Calculated properties

DFT-PBEsol run on MnP-type platinum monogermanide (Pnma), biaxially strained by +1% in the (001) plane finished: lattice constant a = 5.797 Å, lattice constant b = 3.739 Å, lattice constant c = 6.022 Å, density = 13.62 g/cm³, mean distance to the nearest neighbour = 2.492 Å, shortest distance from Ge to its first shell of neighbours = 2.492 Å; vs measured: PtGe (Pnma): a = 5.732, b = 3.701, c = 6.088 Å (diffraction, on the paper's own axes)
DFT-PBEsol run on wurtzite zinc telluride, uniaxial strain ε = -3% along [0001] finished: lattice constant a = 4.310 Å, lattice constant c = 6.832 Å, density = 5.832 g/cm³, mean distance to the nearest neighbour = 2.599 Å, shortest distance from Zn to its first shell of neighbours = 2.599 Å, longest distance from Zn to its first shell of neighbours = 2.619 Å; vs measured: unstrained ZnTe (F-43m): density = 5.64 g/cm³ (300 K); unstrained ZnTe (P63mc): a = 4.27, c = 6.99 Å (diffraction)
DFT-r2SCAN run on orthorhombic Pb1 S1 Sn1 Te1 (Pmm2) finished: lattice constant a = 4.312 Å, lattice constant b = 6.206 Å, lattice constant c = 4.688 Å, density = 6.428 g/cm³, mean distance to the nearest neighbour = 2.924 Å, shortest distance from Pb to its first shell of neighbours = 3.118 Å
DFT-PBEsol run on rhombohedral Ge3 N8 Si3 (R-3m), uniaxial strain ε = +1.2% along [0001] finished: lattice constant a = 5.625 Å, lattice constant c = 14.04 Å, density = 5.362 g/cm³, mean distance to the nearest neighbour = 1.890 Å, shortest distance from Ge to its first shell of neighbours = 1.872 Å, longest distance from Ge to its first shell of neighbours = 1.969 Å
DFT-PBE run on rhombohedral Mg1 O6 Zn5 (R3), biaxially strained by +1% in the (0001) plane finished: lattice constant a = 5.751 Å, lattice constant c = 15.70 Å, density = 4.954 g/cm³, mean distance to the nearest neighbour = 2.004 Å, shortest distance from O to its first shell of neighbours = 1.994 Å, longest distance from O to its first shell of neighbours = 2.028 Å
DFT-r2SCAN run on tetragonal K3 O8 Ta1 (I-42m), biaxially strained by -0.75% in the (001) plane finished: lattice constant a = 6.754 Å, lattice constant c = 7.810 Å, density = 3.973 g/cm³, mean distance to the nearest neighbour = 1.832 Å, shortest distance from K to its first shell of neighbours = 2.649 Å, longest distance from K to its first shell of neighbours = 2.772 Å; vs measured: unstrained K3 O8 Ta1 (I-42m): a = 6.8 Å (powder X-ray diffraction)
DFT-PBE run on trigonal C6 Si5 Sn1 (P3m1), uniaxial strain ε = +1% along [0001] finished: lattice constant a = 3.174 Å, lattice constant c = 15.83 Å, density = 3.982 g/cm³, mean distance to the nearest neighbour = 1.919 Å, shortest distance from Sn to its first shell of neighbours = 2.065 Å, longest distance from Sn to its first shell of neighbours = 2.235 Å
DFT-PBEsol run on monoclinic In1 N6 Sc2 Y3 (Cm) finished: lattice constant a = 17.12 Å, lattice constant b = 3.331 Å, lattice constant c = 5.780 Å, density = 5.926 g/cm³, mean distance to the nearest neighbour = 2.299 Å, β of the conventional cell = 109.2 °
rev-vdW-DF2 run on monoclinic Fe1 Ta1 Te4 (P2/m) finished: lattice constant a = 6.216 Å, lattice constant b = 3.680 Å, lattice constant c = 6.740 Å, density = 8.047 g/cm³, mean distance to the nearest neighbour = 2.648 Å, β of the conventional cell = 90.54 °; vs measured: Fe1 Ta1 Te4 (α, C2/m): density = 8.461 g/cm³ (single crystal, 95 K, single-crystal X-ray diffraction)
DFT-PBE run on Ag2Cu3NiSn2 (Pm) finished: lattice constant a = 4.857 Å, lattice constant b = 4.466 Å, lattice constant c = 5.884 Å, density = 9.140 g/cm³, mean distance to the nearest neighbour = 2.694 Å, β of the conventional cell = 90.02 °
DFT-PBE run on rhombohedral Co3 Ni1 Si8 (R-3m) finished: lattice constant a = 3.794 Å, lattice constant c = 37.26 Å, density = 4.937 g/cm³, mean distance to the nearest neighbour = 2.302 Å, shortest distance from Si to its first shell of neighbours = 2.279 Å, longest distance from Si to its first shell of neighbours = 2.695 Å
DFT-r2SCAN run on chalcopyrite copper indium sulfide finished: lattice constant a = 5.521 Å, lattice constant c = 11.13 Å, density = 4.748 g/cm³, mean distance to the nearest neighbour = 2.356 Å; vs measured: a = 5.51 Å (chalcopyrite), density = 4.8 g/cm³ (roquesite)
PBE+U run on orthorhombic Ca1 Mn3 O9 Sr2 (Fmm2) finished: lattice constant a = 7.645 Å, lattice constant b = 22.93 Å, lattice constant c = 7.809 Å
DFT-PBE run on BaPbHf2O6 (P4/mmm) finished: lattice constant a = 4.174 Å, lattice constant c = 8.343 Å, density = 9.112 g/cm³, mean distance to the nearest neighbour = 2.255 Å
DFT-PBEsol run on rhombohedral In2 P1 Sb1 (R3m) finished: lattice constant a = 4.379 Å, lattice constant c = 21.58 Å, density = 5.316 g/cm³, mean distance to the nearest neighbour = 2.619 Å, shortest distance from P to its first shell of neighbours = 2.545 Å, longest distance from P to its first shell of neighbours = 2.634 Å
DFT-PBE run on monoclinic Co1 Ni2 Ru1 (Cc), uniaxial strain ε = -2.4% along [100] finished: lattice constant a = 4.995 Å, lattice constant b = 8.961 Å, lattice constant c = 4.804 Å, density = 9.940 g/cm³, mean distance to the nearest neighbour = 2.485 Å, shortest distance from Co to its first shell of neighbours = 2.475 Å
DFT-PBE run on tetragonal Fe1 Nb1 O6 Pb2 (P4/mmm) (remark: not the ground state) finished: lattice constant a = 3.988 Å, lattice constant c = 8.203 Å, density = 8.391 g/cm³, mean distance to the nearest neighbour = 2.131 Å; vs measured: PbNb0.5Fe0.5O3 (alloy, rhombohedral perovskite, R3m): density = 8.47 g/cm³ (ceramic, 298 K, X-ray density, X-ray diffraction)
DFT-PBE run on orthorhombic Co7 W1 (Pmm2), biaxially strained by +0.5% in the (100) plane finished: lattice constant a = 2.571 Å, lattice constant b = 4.082 Å, lattice constant c = 8.750 Å, density = 10.79 g/cm³, mean distance to the nearest neighbour = 2.479 Å, shortest distance from Co to its first shell of neighbours = 2.448 Å
DFT-PBEsol run on tetragonal magnesium niobate (P4_2/mnm), biaxially strained by -1% in the (001) plane finished: lattice constant a = 4.676 Å, lattice constant c = 9.211 Å, density = 5.048 g/cm³, mean distance to the nearest neighbour = 1.984 Å, shortest distance from Nb to its first shell of neighbours = 1.973 Å, longest distance from Nb to its first shell of neighbours = 1.988 Å; vs measured: unstrained MgNb2O6 (magnocolumbite, Pbcn): density = 4.99 g/cm³
DFT-PBEsol run on orthorhombic titanium monosilicide (Cmmm) finished: lattice constant a = 3.621 Å, lattice constant b = 4.108 Å, lattice constant c = 3.791 Å, density = 4.473 g/cm³, mean distance to the nearest neighbour = 2.622 Å; vs measured: TiSi (Pnma): density = 4.21 g/cm³ (X-ray)
DFT-PBEsol run on rhombohedral Al3 As4 In4 P3 (R3m), biaxially strained by -0.5% in the (0001) plane finished: lattice constant a = 4.096 Å, lattice constant c = 70.83 Å, density = 4.515 g/cm³, mean distance to the nearest neighbour = 2.464 Å, shortest distance from As to its first shell of neighbours = 2.487 Å, longest distance from As to its first shell of neighbours = 2.633 Å
PBE+U run on cubic Cr3 Mn4 O12 Sr1 (Im-3) finished: lattice constant a = 7.532 Å
r2SCAN+D3(BJ) run on orthorhombic Be1 Br1 I1 (Ima2), biaxially strained by -2.4% in the (001) plane finished: lattice constant a = 5.620 Å, lattice constant b = 5.806 Å, lattice constant c = 11.11 Å, density = 3.955 g/cm³, mean distance to the nearest neighbour = 2.259 Å, shortest distance from I to its first shell of neighbours = 2.408 Å
DFT-PBEsol run on monoclinic Ni3 Pt1 Si4 (Pm) finished: lattice constant a = 5.230 Å, lattice constant b = 3.409 Å, lattice constant c = 5.685 Å, density = 7.922 g/cm³, mean distance to the nearest neighbour = 2.303 Å, β of the conventional cell = 90.24 °